Simulation summary

hexagonal MoMgN2 (No. 194) (at 6 GPa) was studied in r²SCAN, where its arithmetic mean of the Voigt and Reuss shear moduli equals 217.4 GPa, its modulus of elasticity (Hill average) equals 522.7 GPa, its C11 equals 616.0 GPa, its C12 equals 185.6 GPa and its C13 equals 110.2 GPa.

Within GGA-PBEsol, L12 Ni3Au is found to have a C12 of 177.6 GPa, a C44 of 112.7 GPa, a largest single-site spin moment (m_max) of 0.487 μB, a polycrystalline Poisson's ratio ν (Hill average) of 0.328, a longitudinal wave speed c_L in a polycrystal of 5.011 km/s and a S-wave velocity of the polycrystalline material of 2.537 km/s.

Within GGA-PBEsol, trigonal Ca2SrP2 (No. 164) is found to have a formation energy from the elements of -1.16 eV/atom.

trigonal PtSn2Se6 (No. 162) (+1.5% biaxial strain in the (0001) plane, other dimensions held) was studied in rev-vdW-DF2, where its ΔE vs. the undeformed cell equals 4.919 meV per atom and its average in-plane stress (σ_xx + σ_yy)/2 (tensile > 0) equals 1.976 GPa.

AgAlTe2 (I-42d) (+1.6% uniaxial strain along [110]) was studied in r²SCAN (remark: without LO-TO splitting), where its highest-frequency Γ mode without LO–TO splitting equals 312 cm-1.

orthorhombic Mg2BaSe2S (No. 44) was studied in optB86b-vdW (remark: doubtful: it includes the strain energy of another functional's geometry), where its energy relative to the composition-weighted average of BaMg2S3 and BaMg2Se3 in their Immm forms equals 1.201 meV per atom.

Within GGA-PBEsol, tetragonal CuLiNaPS4 (No. 82) (-1.6% biaxial strain in the (001) plane) is found to have a ΔE vs. the undeformed cell of 1.264 meV per atom and an average in-plane stress (σ_xx + σ_yy)/2 (tensile > 0) of -0.665 GPa.

Within HISS+SOC, tetragonal BaAl2O4 (barium aluminate) (No. 88) is found to have a theoretical bandgap of 5.04 eV. As measured, BaAl2O4 (P63) has an optical gap of 6.5 eV (roughly, at 10 K, by ultraviolet excitation spectroscopy, on a powder).

Within DFT-LDA, In2B3As4Sb (Cm) is found to have a density of electronic states g(E) within roughly 0.2 eV on either side of the Fermi level of 0.081 states/eV per atom.

Li2MoBr6 (R-3) was studied in GGA-PBEsol, where its net magnetization equals 0.22 μ_B/atom.

Within HSE, orthorhombic PtPdCs4H4 (No. 65) is found to have a density of 5.059 g/cm3, a nearest-neighbor distance averaged over all atoms of 2.289 Å, a lattice parameter a of 6.395 Å, a unit-cell parameter b of 13.44 Å, a c of 6.396 Å and a mean Pd–neighbor distance (2 nearest neighbors) of 1.697 Å.

Within optB88-vdW, orthorhombic Au2BaSiSe4 (No. 23) (remark: doubtful: it includes the strain energy of another functional's geometry) is found to have a formation energy from the elements of -0.74 eV/atom.

Within DFT-LDA, tetragonal Tl2PBi (No. 122) is found to have an average volume per atom of 32.2 Å³ per atom.

Ta2Nb3C2N3 (P-6m2) (on the lattice of Ta2Mo3C2N3) was studied in GGA-PBEsol, where its density of electronic states g(E) within roughly 0.2 eV on either side of the Fermi level equals 0.393 states/eV per atom.

MgNaAgSnS4 (I-4) was studied in WC, where its theoretical bandgap equals 1.36 eV.

trigonal Al2Ga3Sc (No. 164) was studied in GGA-PBEsol, where its electrical resistivity at 300 K equals 20.6 micro-ohm cm.

triclinic ICl3 (iodine trichloride) (No. 2) (at 6 GPa) was studied in HSE06+D3, where its average volume per atom equals 24.0 Å³ per atom. Measurements on ICl3 (P-1) at ambient pressure find a volume of 30.47 Å³/atom (diffraction).

tetragonal Ga2AgHf (No. 123) was studied in HSE, where its density of electronic states g(E) within roughly 0.2 eV on either side of the Fermi level equals 0.249 states/eV per atom.

Within WC, tetragonal ZnBaSi3 (No. 119) is found to have a density of electronic states g(E) within roughly 0.2 eV on either side of the Fermi level of 0.374 states/eV per atom.

Within optB88-vdW, tetragonal Ag2AuSc (No. 139) is found to have an average volume per atom of 18.2 Å³ per atom.

TaWMoP3 (Cm) was studied in MS-PBEl (remark: doubtful: it includes the strain energy of another functional's geometry), where its formation energy from the elements equals -0.58 eV/atom.

Within MEAM (force field), monoclinic Pt3Co (No. 12) is found to have a lowest ω_opt(Γ) (< 0 if imaginary) of 97.03 cm-1.

Within r²SCAN, monoclinic ordered Ti3Mo0.5W0.5Ge2 (No. 12) is found to have an average volume per atom of 15.5 Å³ per atom.

tetragonal Tl2HSI (No. 99) was studied in HSE, where its theoretical smallest valence-to-conduction band gap at the same k-point equals 2.335 eV and its harmonic average of the effective mass of holes over crystal directions equals 0.433 m₀.

Within HISS+SOC, monoclinic ordered PtSi0.75Ge0.25 (No. 6) (-1% uniaxial strain along [001]) is found to have an average volume per atom of 15.0 Å³ per atom.

Within HSE, tetragonal Ir2ZrCa (No. 123) (-4.5% biaxial strain in the (001) plane, other dimensions held) is found to have a theoretical bandgap of 0.00 eV.

tetragonal CdAg2GeS4 (No. 82) (+2.25% biaxial strain in the (001) plane) was studied in GGA-PBEsol, where its ΔE vs. the undeformed cell equals 3.442 meV per atom and its average in-plane stress (σ_xx + σ_yy)/2 (tensile > 0) equals 1.091 GPa.

Within HISS, trigonal MoRe2S5Te (No. 156) is found to have a largest single-site spin moment (m_max) of 0.854 μB.

Within LC-ωPBE, tetragonal Al2CuKSe4 (No. 82) is found to have a lowest ω_opt(Γ) (< 0 if imaginary) of 39.23 cm-1.

Within GGA-PBEsol, trigonal ZrSrSO6 (No. 149) (remark: without LO-TO splitting) is found to have a highest-frequency Γ mode without LO–TO splitting of 738 cm-1.

tetragonal Ga2Se3 (gallium(III) selenide) (No. 109) (+1.2% biaxial strain in the (001) plane) was studied in PET-OMAD-S (machine-learned potential), where its average volume per atom equals 28.1 Å³ per atom. As measured, unstrained Ga2Se3 (Cc) has a volume of 24.56 Å³/atom (diffraction).

hexagonal NiO2 (nickel dioxide) (No. 186) was studied in PET-OMat-S+D3(BJ) (machine-learned potential) (remark: without LO-TO splitting), where its highest-frequency Γ mode without LO–TO splitting equals 660 cm-1.